- FeCo2Ni in P3m1, Zn substituting for Co (site 2 of 6), 16.7% Zn: HSE06 hybrid DFT D(E) averaged from about 0.4 eV below to about 0.4 eV above E_F 0.344 states/eV per atom, spin polarisation in the vicinity of the Fermi level -36.07 %, M_tot per cell 21.74 μ_B, largest local spin magnetic moment μ_spin 3.321 μ_B
- BaVNiAs2 in I-4m2, substitutional Cu impurity at the Ni site, substitution level 1/5: r2SCAN meta-GGA D(E) averaged from about 0.4 eV below to about 0.4 eV above E_F 0.364 states/eV per atom, spin polarisation in the vicinity of the Fermi level 60.84 %, M_tot per cell 6.005 μ_B, largest local spin magnetic moment μ_spin 1.650 μ_B
- Pd3Ge in I4/mcm: HSE06 hybrid DFT D(E) averaged from about 0.4 eV below to about 0.4 eV above E_F 0.186 states/eV per atom
- ZrIrSb in P-42m: HSE06 hybrid DFT D(E) averaged from about 0.4 eV below to about 0.4 eV above E_F 0.122 states/eV per atom
- LaY2Al9 in C2/m: MS-B86bl D(E) averaged from about 0.4 eV below to about 0.4 eV above E_F 0.468 states/eV per atom
- ScTiNi6 in P4/mmm: r2SCAN meta-GGA D(E) averaged from about 0.4 eV below to about 0.4 eV above E_F 0.754 states/eV per atom
- Cu3Sn in P63/mmc, substitutional Na impurity at the Sn site, substitution level 1/6: r2SCAN meta-GGA D(E) averaged from about 0.4 eV below to about 0.4 eV above E_F 0.262 states/eV per atom
- δ′-Ti2N: vdW-DF-cx D(E) averaged from about 0.4 eV below to about 0.4 eV above E_F 0.491 states/eV per atom
- MnRhCoGe in F-43m, Ga substituting for Co, 25% Ga: optB86b-vdW D(E) averaged from about 0.4 eV below to about 0.4 eV above E_F 0.511 states/eV per atom, spin polarisation in the vicinity of the Fermi level -3.63 %, M_tot per cell 19.31 μ_B, largest local spin magnetic moment μ_spin 3.361 μ_B
- WSnS4 in P1: BEEF-vdW D(E) averaged from about 0.4 eV below to about 0.4 eV above E_F 0.413 states/eV per atom
- Ru2Al3 in I4/mmm, substitutional Ag impurity at the Ru site, substitution level 1/10: r2SCAN meta-GGA D(E) averaged from about 0.4 eV below to about 0.4 eV above E_F 0.227 states/eV per atom
- WMo5N3 in P3m1, neutral Mo vacancy (site 1 of 5), 36-atom cell: DFT (PBEsol) D(E) averaged from about 0.4 eV below to about 0.4 eV above E_F 0.589 states/eV per atom
- Zr2Sn in I4/mcm, neutral interstitial B atom, 24-atom simulation cell: N12 D(E) averaged from about 0.4 eV below to about 0.4 eV above E_F 0.655 states/eV per atom
- Ni5ZnP in P4/mmm, substitutional C impurity at the P site, substitution level 1/4: HISS D(E) averaged from about 0.4 eV below to about 0.4 eV above E_F 0.495 states/eV per atom
- Mg2PtAg2Pd in Pm: AM05 D(E) averaged from about 0.4 eV below to about 0.4 eV above E_F 0.304 states/eV per atom
- Hf2Co3Si4 in P21/c: HSE06 hybrid DFT D(E) averaged from about 0.4 eV below to about 0.4 eV above E_F 0.333 states/eV per atom
- Y3Sc3IrTe2 in P31m, neutral N interstitial, 27-atom cell: r²SCAN+SOC D(E) averaged from about 0.4 eV below to about 0.4 eV above E_F 0.752 states/eV per atom
- RuNi2Cu in Cm, substitutional Pt impurity at the Cu site, substitution level 1/9: DFT (PBEsol) D(E) averaged from about 0.4 eV below to about 0.4 eV above E_F 1.385 states/eV per atom, spin polarisation in the vicinity of the Fermi level -14.72 %, largest local spin magnetic moment μ_spin 0.396 μ_B
- LaTi2Zn9 in R-3m, Zr substituting for Ti, 12.5% Zr: r²SCAN+rVV10 D(E) averaged from about 0.4 eV below to about 0.4 eV above E_F 0.404 states/eV per atom, spin polarisation in the vicinity of the Fermi level -8.47 %, M_tot per cell 12.07 μ_B, largest local spin magnetic moment μ_spin 1.271 μ_B
- Pd2NiAu in P4/mmm, Hg substituting for Au, 1 in 8: AM05 D(E) averaged from about 0.4 eV below to about 0.4 eV above E_F 1.166 states/eV per atom, M_tot per cell 9.861 μ_B, largest local spin magnetic moment μ_spin 0.827 μ_B
- LaPdAg2In4 in R-3m, neutral Pd vacancy defect, 32-atom simulation cell: r2SCAN meta-GGA D(E) averaged from about 0.4 eV below to about 0.4 eV above E_F 0.416 states/eV per atom
- L12 Fe3Ge: r²SCAN+rVV10 D(E) averaged from about 0.4 eV below to about 0.4 eV above E_F 0.495 states/eV per atom, largest local spin magnetic moment μ_spin 2.750 μ_B [experiment: ordered moment = 2.2 μB (for Fe, magnetization and Mossbauer spectroscopy)]
- Mg3La4Ge in P4/mmm, substitutional Cd impurity at the Mg site (14-fold site), substitution level 1/12: mBEEF D(E) averaged from about 0.4 eV below to about 0.4 eV above E_F 0.912 states/eV per atom
- Ti5Ge in Cmmm: SCAN+rVV10 D(E) averaged from about 0.4 eV below to about 0.4 eV above E_F 1.165 states/eV per atom